Computed values

omega-phase columbium (uniaxial strain ε = +1.5% along [1-100]) was studied in rMS-RPBEl, where its calculated E_gap equals 0.0 eV. Experimentally, unstrained Nb (Im-3m) has a band gap of 0 eV (a metal, no gap).

gallium aluminum nitride (Ga3Al2N5) (I-4m2) (at 2 GPa) was studied in r2SCAN meta-GGA, where its calculated E_gap equals 3.0 eV. Measurements on Al0.4Ga0.6N (alloy, wurtzite, P63mc) find a band gap of 4.22 eV (film, 295 K, optical transmission).

Within DD-RSH-CAM, cesium mercury bismuth fluoride (CsHgBiF6) (P3) is found to have a calculated E_gap of 6.2 eV.

Ruddlesden-Popper Zn2K3F7 was studied in r2SCAN50, where its calculated E_gap equals 10.8 eV.

RuIr2 (I4/mmm) (on the lattice of RuPt2) was studied in DFT-LDA, where its calculated E_gap equals 0.0 eV.

Within CAM-B3LYP, CaS3 (P-421m) is found to have a calculated E_gap of 5.8 eV.

Within HSE12s, Pt3Ag2Cu (P-3m1) (+2% uniaxial strain along [11-20]) is found to have a calculated E_gap of 0.0 eV.

Within LDA (VWN), 2H-tantalum disulphide (uniaxial strain ε = +3% along [11-20]) is found to have a calculated E_gap of 0.0 eV.

Within SCAN, copper thallium aluminum selenide (Cu2TlAlSe4) (I-42m) is found to have a calculated E_gap of 0.0 eV.

Within r2SCAN+SOC, CaZn2AlSi (I-4m2) is found to have a calculated E_gap of 0.0 eV.

CsZnSbBr5Cl (P1) was studied in DFT (PBEsol), where its calculated E_gap equals 3.0 eV.

chromium germanide (Cr3Ge) (Pm-3n) (ε_biax = -2% in the (001) plane) was studied in HSE06 hybrid DFT, where its calculated E_gap equals 0.0 eV. As measured, unstrained Cr3Ge (A15, Pm-3n) has a band gap of 0 eV (a metal, no gap).

Within r2SCANh, hexagonal diamond elemental silicon (+3% [1-100]/[0001] shear strain) is found to have a calculated E_gap of 1.0 eV. Experimentally, unstrained Si (4-layer polytype, P63/mmc) has a band gap of 1.2 eV (optical transmission).

Within HSE06 hybrid DFT, hafnium molybdenum selenide (HfMo4Se10) (P-3m1) is found to have a calculated E_gap of 0.0 eV.

titanium platinum tin silicide (Ti2Pt2SnSi) (P-4m2) (in the Ti2Pt2GeSi lattice) was studied in HSE12s, where its calculated E_gap equals 1.4 eV.

Within r2SCAN meta-GGA, V3Zn6Al2Ga intermetallic (C2/m) (at 8 GPa) is found to have a calculated E_gap of 0.0 eV.